1. NiAs-type ScTe: r2SCAN+rVV10 planar-surface αs 58 %, quasi-static Q_LSPR (−ε1/ε2) at 532 nm 0.00, reflectance (532 nm) 22 %, visible light transmittance of a film 10 nm thick 63 %
2. Sn2Tc5ReAs12 (Cmc2_1): r2SCAN+rVV10 calculated band gap Eg 0.8 eV
3. V2CaO6 (C2/m): HSE calculated band gap Eg 4.4 eV
4. SrO (P63/mmc): r²SCAN magnetic moment per atom 0.0 μ_B/atom
5. BiTl2F5 (Amm2): HSE calculated band gap Eg 3.7 eV
6. ZnCd3Li4P4 (I-42m): HSE calculated direct band gap 1.63 eV
7. LaScZr (P-6m2): r²SCAN heat of formation 0.2 eV/atom
8. HfSc2Se4 (Cmmm): r2SCAN+rVV10 planar-surface αs 60 %, quasi-static Q_LSPR (−ε1/ε2) at 633 nm 0.00, reflectance (633 nm) 11 %, visible light transmittance of a film 200 nm thick 8 %, reflectivity difference ΔR between polarisations at λ = 633 nm 2 points
9. MnHgS2 (R3m): r2SCAN+rVV10 conduction-band effective mass 0.18 m_0
10. PoO2 (Fm-3m): r²SCAN V/N 14 Å^3/atom; vs expt.: volume 15.33 Å³/atom (diffraction)
11. PbIBr (Pnma): r2SCAN+rVV10 frequency of the lowest Γ-point optical mode 24 cm^-1, highest zone-centre vibrational frequency including the LO shift 145 cm^-1, mean wavenumber of the polar vibrational modes 41 cm^-1
12. Ti2SbP (P63/mmc): r²SCAN line resistivity at 8 nm linewidth and 300 K (square cross-section, r2SCAN) 64.2 μΩ·cm
13. AlLiS2 (I-42d): r²SCAN TD-DFT optical penetration depth δp at λ = 30.4 nm 506.1 nm, TD-DFT optical penetration depth δp at λ = 58.4 nm 26.7 nm, TDDFT reflectance at 30.4 nm 0.16 %, TDDFT reflectance at 58.4 nm 6.5 %, ratio of the absorption depth at 30.4 nm to that at 58.4 nm 18.9
14. Ni2TiNa (Fm-3m): r2SCAN, for the best-conducting or the mean polarisation (remark: above a zero of ε1 at 1.41 eV that is too damped to count) lowest plasmon excitation energy (polarization-averaged or polarized along the best-conducting direction) 9.49 eV
15. BeSiS (Pnma): HSE calculated direct band gap 1.81 eV
16. ThIr3 (R-3m): r2SCAN+rVV10 magnetic moment per atom 0.0 μ_B/atom
17. BaIr4Sb12 (Im-3): r²SCAN volumetric mass density 9.35 g/cm^3, signed distance to the hull of all other phases (positive above) 53 meV per atom, atomisation energy per atom 4.05 eV/atom, total DOS at the Fermi energy 0.67 per eV per atom
18. KNaLiP (P-3m1): HSE calculated band gap Eg 1.2 eV
19. ZnCd2PdNi2 (P4/mmm): a learned potential, which relaxed it where DFT didn't V (MLIP-relaxed) 14.29 Å^3/atom, formation energy after relaxation with a machine-learned potential only -0.259 eV/atom, MLIP E_hull (MLIP-relaxed structure) 28 meV per atom
20. Hf2S3 (R3m): r²SCAN (remark: the magnetic order is undecided) magnetic moment per atom 0.3 μ_B/atom
21. ScTl3F6 (R-3): HSE calculated band gap Eg 4.8 eV
22. Sn2SiSe4 (Pc): r2SCANh calculated band gap Eg 1.4 eV
23. SnBr2 (Pnma): perturbation theory for the Raman spectrum (r2SCAN, on rev-vdW-DF2's modes) Raman scattering efficiency of the strongest peak above 50 cm⁻¹ 2203.0 10⁻⁹ per cm and steradian, total Raman efficiency S_tot for shifts above 50 cm⁻¹ without LO lines 5813.2 10⁻⁹ per cm and steradian, area fraction of the most intense Raman band among all bands above 50 cm⁻¹ (excluding longitudinal modes) 38 %
24. Ta5O11 (P-4m2): r2SCAN+rVV10 volumetric mass density 8.80 g/cm^3, signed distance to the hull of all other phases (positive above) 94 meV per atom, atomisation energy per atom 7.49 eV/atom, total DOS at the Fermi energy 0.14 per eV per atom